Simulation summary

Compound, Space group, System, Functional, Remark, Work function Φ [eV], experiment
NbTaC(11-20) surface, P3m1, 4.7 Å thick film, PBE, -, 3.5, -
TNSe (Ta2NiSe5), -, 2D form, PBEsol, -, 5.0, -
monteponite (cadmium monoxide), -, "(001)-oriented surface, 14.1 Å thick film", BLYP, doubtful, 4.7, -
AlAgLi2(110) surface, F-43m, 4.4 Å thick film, PBEsol, -, 3.4, -
tantalum(IV) selenide (TaSe2), -, 2D form, r2SCAN, -, 4.8, -
NbTa2Si6(001) surface, C222, 19.7 Å thick film, LDA, -, 4.4, -
nickel monoaluminide (NiAl), R-3m, "(10-10)-oriented surface, 4.7 Å thick film", PBE, -, 4.3, "NiAl (CsCl structure (B2), Pm-3m): work function 4.81 eV ((110) face, photoemission low-energy cutoff)"
AlSrSi(11-20) surface, P-6m2, 6.4 Å thick film, WC, doubtful, 3.5, -
orthorhombic nickel monosilicide(001) surface, Pnma, 11.0 Å thick film, revPBE, -, 4.2, NiSi (Pnma): work function 4.82 eV
HgPBr, Cm, "sheet, 5 layers", PBE+D3(BJ), doubtful, 3.4, -
PtAuIn4, R-3m, "(11-20) surface, 9.3 Å film", r2SCAN, -, 4.4, -
WTaS4, -, 2D form, r2SCAN, -, 6.0, -
MoWTe4, Pmn21, "2D form, 1 monolayer", r2SCAN+rVV10, -, 4.7, -
rhodium(IV) oxide (RhO2), P42/mnm, "(110)-oriented surface, 12.7 Å thick film", PBEsol, -, 6.5, -
SnIn(110) surface, P4/mmm, 4.7 Å thick film, r2SCAN, -, 4.4, -
IrLaSi3(100) surface, I4mm, 8.5 Å thick film, r2SCAN, -, 4.1, -
TiGeSi(010) surface, Fdd2, 8.6 Å thick film, WC, -, 3.9, -
CrB-type calcium monosilicide(001) surface, Cmcm, 9.7 Å thick film, optB88-vdW, -, 3.7, -
Co2Hf3Ge3(001) surface, Cmcm, 13.2 Å thick film, r2SCAN, -, 4.6, -
elemental iron (Fe), -, "(110)-oriented film, thickness t ≈ 11 Å", PBEsol, doubtful, 4.5, -
Ga5AsSb4, Cm, "(010) surface, 6.4 Å film", PBEsol, -, 4.7, -
AgW2(001) surface, Fmmm, 6.9 Å thick film, PBEsol, -, 5.6, -
cupric selenide (CuSe), P63/mmc, "(10-10)-oriented surface, 13.4 Å thick film", PBE, -, 5.4, -
CoNiGeSi, P21, "(100) surface, 4.5 Å film", r2SCAN, -, 4.7, -
Heusler MnCo2Sb, Fm-3m, "(110) surface, 8.4 Å film", r2SCAN+rVV10, -, 4.5, -
WC-type NbN, P-6m2, "(11-20) surface, 5.9 Å film", PBE, -, 4.0, NbN (phase not stated): work function 3.92 eV
MoSiC2(11-20) surface, P63mc, 6.2 Å thick film, PBE, -, 4.7, -
TaN, -, "(11-20) film, about 7 Å thick, with W for the outermost Ta", HSE06, doubtful: this k-mesh is coarse for a metal, 4.9, -
NbTiB2(010) surface, Amm2, 8.2 Å thick film, PBE, -, 3.9, -
metallic silver (Ag), -, "(111)-oriented surface, 4.8 Å thick film", PBEsol, -, 4.7, "work function 4.6 eV (single crystal, (111) face, UPS secondary electron cutoff)"
iridium(IV) oxide (IrO2), -, "(100)-oriented film, thickness t ≈ 9 Å", r2SCAN+SOC, -, 6.1, -
manganese monophosphide (MnP), -, "(100)-oriented film, thickness t ≈ 8 Å", PBE, -, 4.9, -